When MnGe2I6 (space group C2/m) (on the lattice of MgGe2I6) is calculated with mBJ, the magnetization M is 0.6 μB per atom. We ran HSE06 on BaMnP (space group P4/nmm) (remark: doubtful: it relaxed to a cell whose proportions differ from the given one's by over 8%) and found that its magnetization M is 1.3 μB per atom. We ran N12 on EuNiGe3 (space group I4mm) and found that its magnetization M is 1.4 μB per atom. In the lab, it shows a saturation moment per atom of 1.4 μB (BaNiSn3-type tetragonal, single crystal, in a saturating field, 1.8 K, single-crystal magnetisation). When Ag2MnPbS4 (space group I-42m) is calculated with PBEsol, the magnetization M is 0.4 μB per atom. When PrYO2 (space group R-3m) is calculated with TM, the magnetization M is 0.5 μB per atom. We ran PBEsol on CoNi3Fe2 (space group P2/m) and found that its magnetization M is 1.5 μB per atom. We ran PBEsol on TiMnPt2 (space group I4/mmm) and found that its magnetization M is 0.8 μB per atom. We ran TM on Sr2TiRuO6 (space group Fm-3m) and found that its magnetization M is 0.2 μB per atom. We ran PBEsol on Na2LiMoF6 (space group Fm-3m) and found that its magnetization M is 0.3 μB per atom. When RuNi7 (space group Fm-3m) is calculated with WC, the magnetization M is 0.6 μB per atom. When FeB (space group Cmcm) ((001) biaxial strain, ε = +1.2%) is calculated with WC, the magnetization M is 0.8 μB per atom. When unstrained FeB (FeB type, Pnma) is measured, the saturation moment per atom is 0.56 μB (bulk magnetic measurements). We ran rVV10 on PbCr2I6 (space group C2/m) and found that its magnetization M is 0.9 μB per atom. When ScSbNi2O6 (space group R3) ((11-20) biaxial strain, ε = -1%) is calculated with r2SCANh (remark: not the ground state), the magnetization M is 0.4 μB per atom. We ran MS0 on Co4Ni (space group Immm) (+2.4% biaxial strain in the (100) plane) and found that its magnetization M is 1.6 μB per atom. When CrFe4Pd (space group F-43m) is calculated with LDA, the magnetization M is 1.8 μB per atom. When Ba2V3O9 (space group P21) (uniaxial strain ε = +1.5% along [001]) is calculated with HSEsol, the magnetization M is 0.1 μB per atom. We ran rVV10 on ScMnAsO (space group P4/nmm) ((001) biaxial strain, ε = +1%) and found that its magnetization M is 0.4 μB per atom. We ran PBEsol on BaSrRuCdO6 (space group Cm) and found that its magnetization M is 0.2 μB per atom. We ran PBEsol on Mn2FeGa (space group F-43m) (-2% biaxial strain in the (001) plane) (remark: doubtful) and found that its magnetization M is 0.3 μB per atom. In the lab, unstrained Mn2FeGa (tetragonal Heusler (D0_22-type), I4/mmm) shows a saturation moment per atom of 0.1775 μB (5 K, magnetometry). When LuMgTi4Co6 (space group I4/mmm) is calculated with PBEsol+SOC, the magnetization M is 0.2 μB per atom. We ran PBEsol on EuAg2Zn2 (space group I4/mmm) (using the CaAg2Zn2 cell parameters) and found that its magnetization M is 1.4 μB per atom. When Rb2MoOBr5 (space group I4mm) is calculated with LDA, the magnetization M is 0.1 μB per atom. When Cs2NiBr5 (space group I4mm) is calculated with r2SCAN, the magnetization M is 0.1 μB per atom. We ran LDA on CoCuAl2 (space group P4/mmm) (on the lattice of TiCuAl2) and found that its magnetization M is 0.0 μB per atom. We ran r2SCAN+D3(BJ) on TaVMoS6 (space group P3m1) and found that its magnetization M is 0.2 μB per atom. When CuAu-I-type PtMn is calculated with optB88-vdW, the magnetization M is 0.0 μB per atom. When FePb2 (space group I4/mcm) is calculated with PBEsol, the magnetization M is 0.8 μB per atom. When Y2MnZnC (space group P4/mmm) is calculated with LDA, the magnetization M is 0.0 μB per atom. When η-Mn3N2 (space group I4/mmm) ((001) biaxial strain, ε = +3%) is calculated with r2SCAN+rVV10, the magnetization M is 0.0 μB per atom. When B2 MnPd (space group Pm-3m) is calculated with r2SCAN+rVV10 (remark: not the ground state), the magnetization M is 2.3 μB per atom. We ran PBEsol on TaVIr2O8 (space group Immm) and found that its magnetization M is 0.1 μB per atom. We ran BLYP on MnTiF6 (space group R-3) (on the lattice of MnNiF6) and found that its magnetization M is 0.6 μB per atom.